Simulation summary

DFT-HSE06 gives Na3AlF6 (space group I4/mmm) (at 10 gigapascals) a calculated lowest direct bandgap of 7.831 eV.
TASK predicts that PbH3BrClF (space group Pnma) has a calculated lowest direct bandgap of 3.436 eV.
M05-2X predicts that TlF (space group P63/mmc) has a calculated lowest direct bandgap of 6.269 eV.
mTASK gives cotunnite (PbCl2) (space group Pnma) a calculated lowest direct bandgap of 5.962 eV. Measurements on PbCl2 (Pnma) find a band gap of 4.88 eV (orthorhombic, 298 K).
DFT-HSE06 gives ordered Mg0.25Cd0.75HfN2 (space group C2) a calculated lowest direct bandgap of 3.042 eV.
HSE06@PBE predicts that ZrO2 (space group C2/m) has a calculated lowest direct bandgap of 6.660 eV. Experiment gives ZrO2 (monoclinic, P21/c) a smallest direct gap of 5.3 eV (electron energy loss spectroscopy).
DD-RSH-CAM predicts that ordered In0.25Al0.75P0.25As0.75 (space group Pmm2) (uniaxially strained by -2.4% along [001], zero transverse strain) has a calculated lowest direct bandgap of 1.981 eV.
GW (G0W0 from r²SCAN) predicts that C6H4INO (space group P21) has a calculated lowest direct bandgap of 2.129 eV.
GLLB-SC predicts that ordered Hf0.8Zr0.2S2 (space group C2/m) ([010], [001] shear strain component = +4.5%) has a calculated lowest direct bandgap of 2.011 eV.
DFT-HSE06 predicts that ordered Cs0.5Rb0.5O (space group C2/c) has a calculated lowest direct bandgap of 3.300 eV and a hole effective mass (harmonic mean over directions) of 4.091 mₑ.
mTASK gives Rb4BeAsP (space group R3m) (on the lattice of Cs4BeAsP) a calculated lowest direct bandgap of 3.648 eV.
CAM-B3LYP predicts that LiScO2 (space group R-3m) has a calculated lowest direct bandgap of 8.601 eV.
DD-r²SCANH gives InNbO4 (space group P2/c) a calculated lowest direct bandgap of 5.510 eV.
MN12-SX predicts that ScInSe3 (space group P2/m) has a calculated lowest direct bandgap of 0.573 eV.
evGW@r²SCAN predicts that C2N2 (space group Pbca) has a calculated lowest direct bandgap of 9.943 eV.
WC gives CaZrIrAl (space group F-43m) a calculated lowest direct bandgap of 1.252 eV.
DFT-HSE06 gives SrNiSO6 (space group P312) (ε_biax = +0.5% in the (0001) plane) a calculated lowest direct bandgap of 3.058 eV, a strain energy per atom of 0.512 meV/atom and an average of the two in-plane principal stresses (tension taken as positive) of 1.766 GPa.
DFT-HSE06 predicts that Li3PO4 (space group Pnma) (+1% biaxial strain in the (010) plane) has a calculated lowest direct bandgap of 7.795 eV. Experiment gives unstrained Li3PO4 (Pnma) an optical gap of 8.37 eV (single crystal, 78 K, optical absorption edge at K = 100 cm-1).
HSE06@PBE predicts that Zn6SSe2Te3 (space group Pm) (ε_biax = +3% in the (001) plane) has a calculated lowest direct bandgap of 1.768 eV.
LAK predicts that 4H-ZnS (space group P63mc) has a calculated lowest direct bandgap of 3.342 eV. Experimentally, it has a band gap of 3.85 eV (4H).
r²SCAN+D3(BJ)-ATM gives Na2Li4UO6 (space group P-3m1) a calculated lowest direct bandgap of 2.468 eV.
DD-r²SCANH gives cubic double perovskite Ba2ScTaO6 a calculated lowest direct bandgap of 5.335 eV. In experiments on it, the band gap is 4.66 eV (powder, diffuse reflectance).
MS2 gives ordered LiAl0.5Ga0.5S0.5Se1.5 (space group P1) a calculated lowest direct bandgap of 3.353 eV.
rev-vdW-DF2 gives IrAlCl6 (space group C2/m) (lattice fixed to that of CoAlCl6) a calculated lowest direct bandgap of 2.000 eV.